First-principles data

Na2Mg2SbAs [Pmma], (110) surface, 9.0 Å film | HSE06 hybrid DFT | computed band gap 1.53 eV
Ba2TiSnO6 [Fm-3m] | HSE03 | computed band gap 4.56 eV
ordered CdSe0.75S0.25 [P-43m] | GGA-PBE | computed band gap 0.68 eV
ZrSi2N4 [P2_1/m] | GFN1-xTB (tight binding) | computed band gap 1.26 eV
BiSbS3 [Cm], two-dimensional structure, 2-layer-thick film | HSE06+D3(BJ) | computed band gap 1.07 eV
(11-20)-oriented wurtzite zinc telluride surface, 6.5 Å slab | HSE06 hybrid DFT | computed band gap 2.85 eV; vs experiment: ZnTe (P63mc): optical gap 3.13 eV (nanostructure, 1.5 nm, (11-20) face, UV-Vis absorption)
(10-10)-oriented wurtzite zinc selenide surface, 7.0 Å slab | HSE06@PBE | computed band gap 2.85 eV; vs experiment: bulk ZnSe (wurtzite, P63mc): band gap 2.8 eV
ZrRuN2 [R-3m] | DFT-LDA | computed band gap 0.32 eV
(11-20)-oriented ordered Si0.5Ge0.25Sn0.25 surface [P3m1], H-capped slab of thickness 4.0 Å | GGA-PBE | computed band gap 2.64 eV
(001)-oriented Mg2Ag surface [I4/mmm], 10.1 Å slab | WC | computed band gap 0.00 eV
InSbTe3 [R3m], two-dimensional structure, 3-layer-thick film | vdW-DF2 | computed band gap 0.00 eV
B2CSe [R3m], two-dimensional structure, 2-layer-thick film | HSE06@PBE | computed band gap 1.29 eV
(001)-oriented GaAlS3 surface [C2/m], 13.8 Å slab | HSE06@PBE | computed band gap 2.36 eV
(100)-oriented α-tungsten trioxide surface [P4/ncc], 10.5 Å slab | HSE06 hybrid DFT | computed band gap 2.77 eV; vs experiment: bulk WO3 (P21/c): band gap 2.7 eV
zinc-blende AlAs [F-43m], (110) surface, 10.1 Å film | HSE06@PBE | computed band gap 1.44 eV; vs experiment: bulk AlAs (F-43m): band gap 2.16 eV (approximate)
scheelite-type lutetium orthovanadate | r2SCAN meta-GGA | computed band gap 2.90 eV; vs experiment: LuVO4 (I41/amd): band gap 3.76 eV (optical absorption)